First-principles data

DFT-PBE run on InCuAu (Cmcm), ε_biax = +1% in the (001) plane finished: density of states N(E) averaged over approximately EF ± 0.2 eV = 0.279 states/eV per atom, E_strained − E_unstrained = 0.960 meV per atom, mean in-plane stress (negative in compression) = 0.954 GPa
DFT-PBEsol run on HfTa3Si8 (Amm2) (remark: doubtful: it includes the strain energy of another functional's geometry) finished: formation energy from the elements = -0.4 eV/atom
DFT-PBEsol run on zinc-blende hafnium(IV) carbide, uniaxial strain ∥ [111]: +2.4% finished: V/N = 16 A^3/atom
MACE-MPA-0 (machine-learned potential) run on AlIn2Sb3 (I-4m2) finished: B0 = 44 GPa
DFT-r2SCAN run on TaLaN2O (Fmmm), uniaxial strain ∥ [010]: +1% finished: V/N = 13 A^3/atom
DFT (LDA) run on ScGe2SbTe5 (P3m1) (remark: doubtful: it includes the strain energy of another functional's geometry) finished: formation energy from the elements = -0.4 eV/atom
SevenNet-0 (machine-learned potential) run on IrCo (R-3m) (remark: not the ground state) finished: V/N = 13 A^3/atom
PET-OMat-S (machine-learned potential) run on MnCaSSe (Cm) finished: B0 = 61 GPa
DFT-PBE run on SnZnNiCo (P4mm), ε_biax = +1.2% in the (001) plane finished: out-of-plane strain ε⊥ for the (001) orientation = -1.246 %
rigid-ion Morse (force field) run on SnZrBa2O6 (P4/mmm) finished: B0 = 166 GPa
DFT-PBE run on Ge4As2BrI (Cm) finished: formation energy from the elements = -0.1 eV/atom
PET-OMat-S (machine-learned potential) run on W2TaCN2 (P3m1) finished: V/N = 11 A^3/atom
DFT-PBE run on α-BIBO (C2) (remark: doubtful: it relaxed to a cell whose proportions differ from the given one's by over 8%) finished: frequency of the lowest Γ-point optical mode (negative values denote imaginary frequencies) = 109.6 1/cm, ε∞ (isotropic average) = 3.343, n∞ (orientational average) = 1.828; vs experimental value: electronic permittivity 3.3 (monoclinic, single crystal, along c, 300 K, polarized IR reflectivity), refractive index 1.7585 (single crystal, least principal value)
DFT-PBE run on Sn2CGe (P3m1) finished: formation energy from the elements = 0.7 eV/atom
PBE+D3(BJ) run on VMoS2Se2 (P3m1), ε_biax = +1.2% in the (0001) plane (remark: doubtful: the average over energy may be far from the value at the Fermi level itself, and can even change the other way) finished: density of states N(E) averaged over approximately EF ± 0.2 eV = 0.298 states/eV per atom, spin polarization ratio near the Fermi energy = -45.74 %
WC run on CrWTaC (P-6m2) (remark: doubtful: it includes the strain energy of another functional's geometry) finished: total energy with respect to the P-3m1 configuration with 0% unlike-atom pairs = -1.850 meV per atom
LAK run on Cu9RhPt2 (P4/mmm) finished: density of states N(E) averaged over approximately EF ± 0.4 eV = 0.487 states/eV per atom
PET-OMat-S (machine-learned potential) run on Al5GaP5As (Cm) finished: V/N = 21 A^3/atom
rev-vdW-DF2 run on PtSSe (P63mc) (remark: doubtful: it includes the strain energy of another functional's geometry) finished: total energy with respect to the P3m1 configuration with 25% unlike-atom pairs = 0.564 meV per atom
DFT-PBE run on NbKO2S (P4mm), ε_biax = +1.5% in the (001) plane (remark: without LO-TO splitting) finished: maximum zone-center phonon frequency (no LO-TO splitting) = 468 1/cm
SevenNet-0 (machine-learned potential) run on germanium-IV, at 4 gigapascals finished: frequency of the lowest Γ-point optical mode (negative values denote imaginary frequencies) = 42.14 1/cm
DFT-PBE run on HfWO4 (Pc), +1% biaxial strain in the (001) plane, other dimensions held finished: average nearest-neighbor distance ⟨dNN⟩ = 2.071 Å, minimum first-shell distance around W = 1.996 Å, longest W bond length in the first coordination shell = 2.190 Å
PBE+D3(BJ) run on WS2 (P63/mmc), +1% biaxial strain in the (0001) plane finished: frequency of the lowest Γ-point optical mode (negative values denote imaginary frequencies) = 28.49 1/cm, ε∞ (isotropic average) = 11.74; vs experimental value: unstrained WS2 (3R, R3m): electronic permittivity 6.8 (along c, from reflectance at 0.83 um, at liquid-nitrogen temperature)
DFT-PBE run on Ta2YLuO8 (P2) finished: volumetric mass density = 8.322 g/cc, average nearest-neighbor distance ⟨dNN⟩ = 1.988 Å, lattice parameter along the a axis = 5.120 Å, lattice parameter b = 5.572 Å, c-axis lattice parameter = 5.301 Å, cell angle beta (conventional cell) = 95.94 degrees
DFT-PBE run on ordered W0.5Mo0.5N (P-6m2), +1.8% [11-20]/[0001] shear strain finished: density of states N(E) averaged over approximately EF ± 0.2 eV = 0.446 states/eV per atom, E_strained − E_unstrained = 2.625 meV per atom, stress in shear = 4.706 GPa
DFT-r2SCAN run on ZrSiO4 (P4/nbm) (remark: doubtful) finished: electron band mass = 2.07 m_0
DFT-PBE run on muriate of potash finished: V/N = 32 A^3/atom; vs experimental value: volume 31.08 Å³/atom (298 K, diffraction)
PET-OMAD-S (machine-learned potential) run on PtCo3RuSi10 (Cm), at 12 gigapascals finished: V/N = 13 A^3/atom
GLLB-SC run on titanium(IV) oxide (P3221), uniaxial strain ∥ [1-100]: -0.8% (remark: doubtful) finished: harmonic average of the effective mass of holes over crystal directions = 2.169 m_0; vs experimental value: unstrained TiO2 (anatase, I41/amd): hole mass 0.8 m_e
PBE0 run on Cd2BaP2 (P-3m1), ε_biax = +1% in the (11-20) plane finished: computed smallest direct gap = 1.808 eV; vs experimental value: unstrained Cd2BaP2 (P-3m1): band gap 1.46 eV (powder, photoluminescence)
DFT (LDA) run on MoW2Si6 (C222) finished: V/N = 13 A^3/atom
DFT-PBEsol run on ordered Mg0.25Zn0.75O (P-4m2), uniaxial strain ∥ [110]: +1.5% finished: lattice parameter along the a axis = 3.247 Å, c-axis lattice parameter = 8.966 Å, volumetric mass density = 4.998 g/cc, average nearest-neighbor distance ⟨dNN⟩ = 1.971 Å, minimum first-shell distance around O = 1.969 Å, longest O bond length in the first coordination shell = 1.976 Å